{"formula": "SrCu2O2", "sg": "I41/amd", "case": "+3% biaxial strain in the (001) plane, other dimensions held", "experiment": "SrCu2O2 (I41/amd): optical gap = 3.34 eV (at an unstated temperature, by spectroscopic ellipsometry, on a polycrystal)", "xc": "PBE", "theoretical band-gap energy [eV]": 1.67}
{"formula": "ordered Ga₀.₈Al₀.₂As", "sg": "#8", "case": "-1% uniaxial strain along [010]", "experiment": "Ga0.8Al0.2As (alloy, F-43m): band gap = 1.7 eV (film, host layers of quantum well solar cell)", "xc": "PBE0@PBE", "theoretical minimum direct band gap [eV]": 1.758}
{"formula": "MnFePt6", "sg": "Fm-3m", "xc": "r²SCAN", "maximum site-projected spin moment [μB]": 4.073, "Poisson's ratio (Voigt–Reuss–Hill average)": 0.330, "longitudinal sound velocity vl (polycrystalline) [km s⁻¹]": 4.457, "vt (polycrystal) [km s⁻¹]": 2.244, "elastic Debye temperature θD [K]": 305.0}
{"formula": "RbCuVN₂", "sg": "#115", "xc": "LDA", "remark": "doubtful: it includes the strain energy of another functional's geometry", "formation energy [eV per atom]": -0.51}
{"formula": "YBiSbO₄Br", "sg": "#139", "case": "+0.75% biaxial strain in the (001) plane", "xc": "r2SCAN+SOC", "theoretical minimum direct band gap [eV]": 1.760}
{"formula": "ordered Mg₀.₅Zn₀.₅O", "sg": "#12", "experiment": "Mg0.5Zn0.5O (alloy): band gap = 4.5 eV (film, metastable solid solution)", "xc": "PBE0@PBE", "theoretical band-gap energy [eV]": 4.52}
{"formula": "CaCu5-type LaCo₅", "experiment": "ordered moment = 1.6 μB (for Co, 293 K, time-of-flight neutron powder diffraction)", "xc": "MS2", "DOS near EF (about ±0.2 eV) [states/eV per atom]": 1.190, "DOS spin polarization near EF [%]": -74.69, "maximum site-projected spin moment [μB]": 1.644}
{"formula": "ordered Si₀.₂₅Ge₀.₇₅C", "sg": "#215", "xc": "GW (G0W0 from PBE)", "theoretical band-gap energy [eV]": 2.41}
{"formula": "CoMg₃O₄", "sg": "#6", "xc": "rigid-ion Morse (force field)", "G_VRH [GPa]": 29.91, "Young's modulus (Voigt–Reuss–Hill average) [GPa]": 82.69, "frequency of the highest optical mode at Γ in the computed cell [1/cm]": 619.4, "Poisson's ratio (Voigt–Reuss–Hill average)": 0.382, "longitudinal sound velocity vl (polycrystalline) [km s⁻¹]": 6.814, "vt (polycrystal) [km s⁻¹]": 2.977}
{"formula": "Si-II", "xc": "rSCAN", "DOS near EF (about ±0.2 eV) [states/eV per atom]": 0.331, "⟨vF⟩ [10⁵ m/s]": 13.11}
{"formula": "ordered GaSb₀.₅As₀.₅", "sg": "#156", "xc": "PET-OMAD-S (machine-learned potential)", "volume per atom [Å³ per atom]": 25.6}
{"formula": "HgZn₃S₃Se", "sg": "#156", "case": "+2% uniaxial strain along [1-100]", "xc": "HSE06", "theoretical band-gap energy [eV]": 1.93}
{"formula": "6H-SiC", "sg": "#186", "case": "+1% uniaxial strain along [11-20]", "experiment": "unstrained SiC (3C, F-43m): smallest direct gap = 6.0 eV (298 K)", "xc": "WC", "theoretical minimum direct band gap [eV]": 3.029}
{"formula": "Tl4Ga4S3Se5", "sg": "P3m1", "xc": "r2SCAN+D3(BJ)", "average electron effective mass [m_e]": 0.07}
{"formula": "Ba₂SnTiO₆", "sg": "#225", "case": "-1% biaxial strain in the (001) plane", "xc": "PBE0", "theoretical minimum direct band gap [eV]": 5.129}
{"formula": "InGaAlAs₃", "sg": "#8", "xc": "LDA", "theoretical band-gap energy [eV]": 0.40}
{"formula": "FePtPdNi", "sg": "#47", "case": "-4.5% biaxial strain in the (010) plane, other dimensions held", "xc": "PBE", "net magnetization [μB/atom]": 1.12}
{"formula": "Mg2SSe", "sg": "P3m1", "case": "-1% uniaxial strain along [0001]", "xc": "r2SCAN+D3(BJ)", "E_strained − E_unstrained [meV/atom]": 0.450, "uniaxial tensile stress (negative in compression) [GPa]": -0.550}
{"formula": "Cd5SeTe4", "sg": "R3m", "experiment": "Cd5SeTe4 (alloy, F-43m): band gap = 1.43 eV (photoluminescence)", "xc": "SCAN", "theoretical minimum direct band gap [eV]": 0.707}
{"formula": "Ga2TeSe", "sg": "P-6m2", "case": "-2% biaxial strain in the (0001) plane", "xc": "PBE+D3(BJ)", "remark": "doubtful", "average electron effective mass [m_e]": 0.10}
{"formula": "ordered WSe₀.₅Te₁.₅", "sg": "#156", "xc": "LDA", "theoretical minimum direct band gap [eV]": 0.846}
{"formula": "tetragonal BaTiO₃", "sg": "#99", "experiment": "electronic permittivity = 5.8 (from n squared), refractive index = 2.4 (perovskite), size of the birefringence = 0.055 (tetragonal, single crystal, at 589 nm, 298 K, optically negative, nc < na)", "xc": "LDA", "one-third of the trace of the high-frequency dielectric tensor": 6.196, "mean long-wavelength refractive index": 2.489, "ne − no": -0.161}
{"formula": "Ca₂TiCrO₆", "sg": "#123", "xc": "PBEsol", "volume per atom [Å³ per atom]": 10.9}
{"formula": "Mg2GeTiO6", "sg": "Cc", "xc": "PBE", "volume per atom [Å³ per atom]": 12.5}
{"formula": "ordered NiGe₀.₁₂₅Si₀.₈₇₅", "sg": "#6", "xc": "SevenNet-0 (machine-learned potential)", "remark": "without LO-TO splitting", "top zone-centre optical mode [1/cm]": 360}
{"formula": "GeSi7", "sg": "R3m", "xc": "GFN1-xTB (tight binding)", "hole conductivity effective mass (directional harmonic mean) [m_e]": 0.284}
{"formula": "TiMoCoPt", "sg": "#216", "xc": "EAM (force field)", "remark": "not the ground state", "bulk modulus K [GPa]": 167}
{"formula": "WMo3S8", "sg": "Pmm2", "xc": "PET-OMat-S+D3(BJ) (machine-learned potential)", "bulk modulus K [GPa]": 60}
{"formula": "TaNb₂MoCo₈", "sg": "#115", "xc": "PBE", "ρ_calc [g cm⁻³]": 10.31, "avg. NN distance rNN [Å]": 2.487, "lattice constant a [Å]": 4.740, "lattice constant c [Å]": 6.693, "mean distance d_avg of the 16 nearest atoms from the Ta site [Å]": 2.820}
{"formula": "Co2CuAl", "sg": "P3m1", "xc": "PET-OMat-S (machine-learned potential)", "volume per atom [Å³ per atom]": 12.0}
{"formula": "InGaZnO₄", "sg": "#160", "xc": "PBEsol", "formation energy [eV per atom]": -1.73}
{"formula": "ordered WS₀.₂₅Se₁.₇₅", "sg": "#156", "case": "+1.2% uniaxial strain along [1-100]", "xc": "PBE+D3(BJ)", "average strain perpendicular to the loading direction [%]": -0.197}